Computed values

* Ba4Ta2O9 (space group P321): DFT-r2SCAN volume per atom 17 Å^3/atom [measured: Ba4Ta2O9 (P63/m): volume = 17.83 Å³/atom (diffraction)]
* triclinic caesium copper trichloride (CsCuCl3) (space group P-1): r2SCAN+rVV10 volume per atom 38 Å^3/atom [measured: CsCuCl3 (P6122): volume = 26.94 Å³/atom (diffraction)]
* Li3AlS3 (space group C2221): r2SCAN+rVV10 volume per atom 18 Å^3/atom
* trigonal TlTa(BO3)2 (space group P-3): DFT-r2SCAN volume per atom 16 Å^3/atom
* cubic Ti2MoIn (space group F-43m): DFT-r2SCAN volume per atom 18 Å^3/atom
* KHg3 (space group P63/mmc): DFT-r2SCAN volume per atom 30 Å^3/atom
* monoclinic K2Mn5Cl12 (space group C2/m): r2SCAN+U+rVV10 volume per atom 27 Å^3/atom
* NiMn8Cl18 (space group P-3m1): r2SCAN+U volume per atom 23 Å^3/atom